Computed values

compound; symmetry; case; functional; volume [Å³/atom]; experiment
WC-type VN; -; -; DFT (PBE); 8.6; VN (Fm-3m): volume 8.79 Å³/atom (diffraction)
Ni3Sb2PBr; C2; uniaxial [100] strain of +0.75%; MACE-MPA-0 (machine-learned potential); 18.8; -
CsCl-type CoSi; -; -; SevenNet-0 (machine-learned potential); 10.8; -
Co2IrNiAs2; P-62m; under biaxial strain of +2% in the (0001) plane; DFT (PBE); 13.2; -
Hf3ZrTiN5; Imm2; under biaxial strain of +0.75% in the (001) plane; DFT (r2SCAN); 11.4; -
Ta2VC3; I4/mmm; +0.75% biaxial strain in the (001) plane; DFT (r2SCAN); 10.7; -
YScAlN3; C2/m; uniaxial [001] strain of -1.2%; MACE-MPA-0 (machine-learned potential); 11.6; -
CaAl2ZrO6; R32; -; rigid-ion Morse (force field); 9.9; -
NiAs-type TiS; -; under biaxial strain of +2.25% in the (0001) plane; DFT (PBE); 15.3; unstrained TiS (P63/mmc): volume 15.18 Å³/atom (diffraction)
FeCoPt2; I-4m2; -; MACE-MPA-0 (machine-learned potential); 13.8; -
ordered Ga0.5Al0.5N; P3m1; under biaxial strain of +1% in the (0001) plane; PET-OMAD-S (machine-learned potential); 11.1; -
Ga2LuAlO6; R3; -; DFT (PBEsol); 10.3; -
TiWO4; I-4m2; under biaxial strain of -1.5% in the (001) plane; DFT (PBEsol); 10.5; -
BaPbLaPO6; F-43m; -; CHGNet 0.3.0 (machine-learned potential); 14.0; -
VNiSi; F-43m; under biaxial strain of +1.5% in the (111) plane; DFT (PBEsol); 13.5; -
MoTi2NbN4; P2/m; -; DFT (PBEsol); 9.7; -
LaBi3O8; Cm; +3% biaxial strain in the (100) plane; DFT (PBEsol); 15.4; -
ordered Hf0.8Zr0.2N; I4/mmm; under biaxial strain of -1% in the (001) plane; DFT (PBEsol); 11.3; -
Sb2Te3; R-3m; -; PBE+D3(BJ); 31.4; volume 31.97 Å³/atom (302 K, diffraction)
In2O3; C2/m; uniaxial [001] strain of +0.5%; PET-MAD-S 1.6+D3(BJ) (machine-learned potential); 13.1; unstrained In2O3 (R-3c): volume 12.61 Å³/atom (diffraction)
tetragonal WO3; P4/ncc; -; MACE-MPA-0 (machine-learned potential); 14.4; volume 13.74 Å³/atom (diffraction)
bcc Mo; -; -; RPBE; 16.0; volume 15.57 Å³/atom (diffraction)
Sr2FeI6; Fm-3m; -; PET-OMat-S (machine-learned potential); 35.6; -
MgCuSe2; P3m1; -; DFT (PBE); 23.8; -